DFT results

According to PBEsol, Cs2MgClI3 (Immm) (remark: without LO-TO splitting) has a highest optical phonon frequency at Γ of 212 cm^-1.

According to SevenNet-l3i5 (machine-learned potential), FeRu4In5 (P4/mmm) (remark: without LO-TO splitting) has a highest optical phonon frequency at Γ of 197 cm^-1.

At the CHGNet 0.3.0 (machine-learned potential) level, Bi2MnPb3O9 (P-3m1, No. 164) (remark: without LO-TO splitting) shows a highest optical phonon frequency at Γ of 535 cm^-1.

According to vdW-DF3-opt2, NaRb2P (P6_3/mmc, No. 194) (remark: without LO-TO splitting) has a highest optical phonon frequency at Γ of 170 cm^-1.

At the rVV10 level, C2H6Br5SeTa (Cmc2_1, No. 36) (under 1 GPa) (remark: without LO-TO splitting) shows a highest optical phonon frequency at Γ of 3098 cm^-1.

According to PET-MAD-S 1.6 (machine-learned potential), ordered Mg0.5Cd0.5S (P3m1, No. 156) (keeping the MgZnS2 lattice) (remark: without LO-TO splitting) has a highest optical phonon frequency at Γ of 404 cm^-1.

At the PET-MAD-S 1.6 (machine-learned potential) level, SrGeF6 (R-3m) (remark: without LO-TO splitting) shows a highest optical phonon frequency at Γ of 638 cm^-1.

At the PBEsol level, Al4Pt3IrSr2 (P-4m2, No. 115) (remark: without LO-TO splitting) shows a highest optical phonon frequency at Γ of 347 cm^-1.

At the SevenNet-0 (machine-learned potential) level, Mg2AgGaTe3Se (Cm) (remark: without LO-TO splitting) shows a highest optical phonon frequency at Γ of 251 cm^-1.

According to SevenNet-0 (machine-learned potential), ordered SrTe0.25Se0.75 (P4/mmm, No. 123) (remark: without LO-TO splitting) has a highest optical phonon frequency at Γ of 147 cm^-1.

At the EAM (force field) level, Mo5TaTi (Fmm2, No. 42) (remark: without LO-TO splitting) shows a highest optical phonon frequency at Γ of 284 cm^-1.

According to MACE-MPA-0 (machine-learned potential), Zn3Mg2S3Te2 (R3m, No. 160) (remark: without LO-TO splitting) has a highest optical phonon frequency at Γ of 312 cm^-1.

According to PET-OMAD-S (machine-learned potential), SnBi2Zr3 (Cmcm, No. 63) (remark: without LO-TO splitting) has a highest optical phonon frequency at Γ of 194 cm^-1.

At the r2SCAN+D3(BJ) level, C6H3F5O3Se (P-1) (remark: without LO-TO splitting) shows a highest optical phonon frequency at Γ of 3406 cm^-1.

According to SevenNet-0+D3(BJ) (machine-learned potential), C5H9I4Hg2NO2 (P1, No. 1) (remark: without LO-TO splitting) has a highest optical phonon frequency at Γ of 3262 cm^-1.

At the MACE-MPA-0 (machine-learned potential) level, AgCu2AsSe4 (P-42m) (remark: without LO-TO splitting) shows a highest optical phonon frequency at Γ of 207 cm^-1.

At the PET-MAD-S 1.6 (machine-learned potential) level, SnSb2Se2Te2 (Imm2) (remark: without LO-TO splitting) shows a highest optical phonon frequency at Γ of 198 cm^-1.

According to rev-vdW-DF2, GaRhLi2 (F-43m, No. 216) (biaxial ε_∥ = +1.2%, (001) plane) (remark: without LO-TO splitting) has a highest optical phonon frequency at Γ of 432 cm^-1.

At the HSE06 level, PbNi6Ti (P4/mmm, No. 123) (remark: without LO-TO splitting) shows a highest optical phonon frequency at Γ of 280 cm^-1.

At the MACE-MPA-0 (machine-learned potential) level, Li2Co5Fe (I4/mmm, No. 139) (remark: without LO-TO splitting) shows a highest optical phonon frequency at Γ of 422 cm^-1.

According to PET-MAD-S 1.6 (machine-learned potential), AlCs3F6 (I4/m, No. 87) (remark: without LO-TO splitting) has a highest optical phonon frequency at Γ of 552 cm^-1.

According to PET-OMAD-S (machine-learned potential), CuPtCa3 (P2_1/m, No. 11) (remark: without LO-TO splitting) has a highest optical phonon frequency at Γ of 234 cm^-1.

At the rVV10 level, C8H6N2S6 (P21/c) (at 1 GPa) (remark: without LO-TO splitting) shows a highest optical phonon frequency at Γ of 3087 cm^-1.

At the r2SCAN+D3(BJ) level, C2H4N2S2 (P2_1/c, No. 14) (under 3 GPa) (remark: without LO-TO splitting) shows a highest optical phonon frequency at Γ of 3165 cm^-1.

According to PET-MAD-S 1.6 (machine-learned potential), GaRuLa3 (Fmmm, No. 69) (remark: without LO-TO splitting) has a highest optical phonon frequency at Γ of 186 cm^-1.

According to PET-OMAD-S (machine-learned potential), TiSn2HfS8 (C2/m, No. 12) (remark: without LO-TO splitting) has a highest optical phonon frequency at Γ of 331 cm^-1.

According to PBEsol, Mo3NbTi2 (R-3m, No. 166) (remark: without LO-TO splitting) has a highest optical phonon frequency at Γ of 365 cm^-1.

According to LDA, CO2 (Pbcn, No. 60) (remark: without LO-TO splitting) has a highest optical phonon frequency at Γ of 2398 cm^-1. In the lab, CO2 (alpha-CO2 (cubic), Pa-3) shows a highest zone-centre phonon of 2344 cm⁻¹ (film, 65 K, infrared transmission spectroscopy).

According to PET-OMat-S (machine-learned potential), RhSrBaSi (R3m, No. 160) (remark: without LO-TO splitting) has a highest optical phonon frequency at Γ of 304 cm^-1.

According to MACE-MPA-0 (machine-learned potential), Y2CrRu2 (Immm) (remark: doubtful: it relaxed to a cell whose proportions differ from the given one's by over 8%; without LO-TO splitting) has a highest optical phonon frequency at Γ of 163 cm^-1.

At the MACE-MPA-0 (machine-learned potential) level, TaNb8 (I4/mmm, No. 139) (remark: without LO-TO splitting) shows a highest optical phonon frequency at Γ of 178 cm^-1.

According to PBEsol, ordered GaTe0.5S0.5 (P4/mmm, No. 123) (keeping the Al2TeS lattice) (remark: without LO-TO splitting) has a highest optical phonon frequency at Γ of 202 cm^-1.